DFT results

compound & space group & theory & result & measured \\
\hline
Ga1 Ge1 Pt2 Y1 & P4/nmm & r2SCAN & DOS(EF) (with SOC) 0.44 per eV per atom & - \\
F5 Mo1 O1 Rb2 & I4mm & HSE06 & calculated bandgap 3.30 eV & - \\
Al1 Ge4 La2 Ni3 & P-4m2 & r2SCAN & mean net atomic charge of La from Bader analysis 1.50 e; mean net atomic charge of Ni from Bader analysis -0.46 e; mean net atomic charge of Al from Bader analysis 1.61 e; mean net atomic charge of Ge from Bader analysis -0.81 e & - \\
Cu1 S5 Sb2 Sc1 & Cmc2_1 & r²SCAN+rVV10 & average Bader volume of Cu 13.1 Å³; average Bader volume of Sc 10.1 Å³; average Bader volume of Sb 22.6 Å³; average Bader volume of S 26.0 Å³ & - \\
La1 Ni1 Zn2 & Cmcm & r2SCAN & volume-normalized absorption cross section of a small nanosphere in water (400–700 nm) 14 μm²/μm³; volume-normalized absorption cross section of a small nanosphere in water (700–1350 nm) 5.9 μm²/μm³ & - \\
AgCu7F12 & Im-3 & r2SCAN & calculated bandgap 0.00 eV & - \\
Ga1 Sn5 Te6 & C2/m & r²SCAN+rVV10 & mean net atomic charge of Ga from Bader analysis 0.46 e; mean net atomic charge of Sn from Bader analysis 0.68 e; mean net atomic charge of Te from Bader analysis -0.65 e & - \\
C10H6Br2O2S3 & P-1 & r²SCAN+rVV10 & volume per atom 13.4 Å³ per atom & volume = 13.64 Å³/atom (100 K, diffraction) \\
Al1 Si5 Y5 & Cmcm & r2SCAN & shear modulus 64.0 GPa; Young's modulus (Y) 156 GPa; transverse contraction ratio 0.22; density 4.37 g/cm³; B 92.0 GPa; A^U 0.26 & - \\
Ac1 Te6 Tl3 U2 & C2/m & HSE06 & calculated minimum direct band gap 1.40 eV & - \\
Mg2 Ni3 Sb3 Ta1 & Cc & r2SCAN & principal EFG component Vzz at the Ta site -3.48 ×10²¹ V/m²; Ta quadrupolar asymmetry parameter ηQ 0.60; Ta quadrupolar coupling magnitude 267 MHz; highest ν_NQR(Ta) 55.0 MHz & - \\
Hf1 P1 Ta2 & Cmcm & r2SCAN & g(EF) 0.39 per eV per atom & - \\